First-principles data

LDA predicts that ZnMgO2 (space group Pmc2_1) (uniaxially strained by -1.6% along [100]) has a volume of 11.6 A^3/atom.
PBE predicts that SiZrCrN3 (space group P3m1) has a ΔH_f of -0.69 eV atom⁻¹.
r2SCAN gives NbTa3C2 (space group Pm) a mean density of states in a window of roughly ±0.4 eV centred on E_F of 0.271 states/eV per atom and a configurational energy (P2/m ordering taken as zero) of -0.764 meV atom⁻¹.
PBE predicts that ScTaS2 (space group P-6m2) has a volume of 20.1 A^3/atom.
PET-OMat-S (machine-learned potential) predicts that nitratine (NaNO3) (space group R-3c) (at 6 GPa) (remark: without LO-TO splitting) has a highest Γ-point phonon frequency of 1416 1/cm. In the lab, NaNO3 (R-3c) shows a highest zone-centre phonon of 1384 cm⁻¹ (powder, film, micro-Raman).
PBE gives hcp Re (uniaxially strained by -0.8% along [1-100]) (remark: doubtful) a minimum optical phonon frequency ω_min at the Γ point (imaginary modes negative) of 86.20 1/cm.
PBE gives MoNbCN (space group R3m) (-2% (0001) biaxial strain) a lattice strain Δd/d_0 of the (0001) planes of 1.905 %.
PBE+D3(BJ) gives MoTaS2Se2 (space group P-6m2) a volume of 19.3 A^3/atom.
Tersoff (force field) gives 2H-SiGe (uniaxially strained by +1.2% along [11-20]) (remark: without LO-TO splitting) a highest Γ-point phonon frequency of 445 1/cm. Experiment gives Si0.5Ge0.5 (diamond-type random alloy, Fd-3m) a highest zone-centre phonon of 490 cm⁻¹ (film, 300 K, Raman scattering).
PBE predicts that Al7P2As5 (space group R3m) has a bulk modulus K of 71 GPa.
HSE06@PBE gives MgF2 (space group Imma) (initial structure: Imma) a calculated band gap of 8.57 eV. Experiment gives MgF2 (P42/mnm) an optical gap of 11.8 eV (single crystal).
HSE06@PBE gives AlBNP (space group P-6m2) a calculated band gap of 0.45 eV.